Task: estimate the PBE+D3 result for monoclinic Cu6Sn5.
Answer: C33 145 GPa, C44 35.2 GPa and C66 42.3 GPa

Q: What does HSE give for orthorhombic NaNO2 (Imm2)?
A: The frequency of the highest optical mode at Γ with LO–TO splitting is 1475 cm^-1.

Q: What does HSE give for C40 TaSi2 (P6422)?
A: The ΔHf is -0.54 eV atom⁻¹.
In the lab, it shows a formation enthalpy of -28 kcal/mol (298 K).

Task: estimate the RPBE result for NaSb (P21/c).
Answer: unit cell dimension a 6.925 Å, cell length b 6.521 Å, c-axis length 12.790 Å and β 117.30 °
In experiments on it, a = 6.8, b = 6.34, c = 12.48 Å (experimental cell quoted from Crystal Structures 1, on the paper's own axes).

Task: estimate the PBE0 result for rock-salt LiBr.
Answer: orientation-averaged shear modulus G 17.3 GPa, Young's modulus (isotropic average) 42.6 GPa, Poisson's ratio of a randomly oriented polycrystal 0.234, C11 44.6 GPa, C12 17.8 GPa and C13 17.8 GPa
In the lab, it shows a shear modulus of 14.7 GPa (rock salt, 300 K, Hill average of single-crystal elastic constants, ultrasonic pulse), a Young's modulus of 37.67 GPa (NaCl structure, polycrystal, 298 K, Voigt-Reuss-Hill average of single-crystal constants, from single-crystal elastic constants), a Poisson's ratio of 0.256 (298 K, isotropic value quoted from compiled elastic data), a C11 of 39.4 GPa (single crystal, 298 K) and a C12 of 18.8 GPa (rock salt, single crystal).

Task: estimate the r²SCAN+U result for CuAs2O4 (P42/mbc).
Answer: orientation-averaged shear modulus G 17.9 GPa, Young's modulus (isotropic average) 46.4 GPa, Poisson's ratio of a randomly oriented polycrystal 0.295, C11 38.0 GPa, C12 30.4 GPa and C13 19.7 GPa

Task: estimate the r²SCAN0 result for Ba2In2Se5 (Pbca).
Answer: calculated E_gap 3.37 eV

Q: What does optB86b-vdW give for rock-salt EuTe (Fm-3m)?
A: The orientation-averaged shear modulus G is 25.6 GPa, the Young's modulus (isotropic average) is 62.7 GPa, the Poisson's ratio of a randomly oriented polycrystal is 0.224, the C11 is 106 GPa, the C12 is 3.8 GPa and the C13 is 3.8 GPa.
Measurements on it find a C11 of 93.6 GPa (single crystal, 77.6 K, ultrasonic velocities) and a C12 of 6.7 GPa (77.6 K).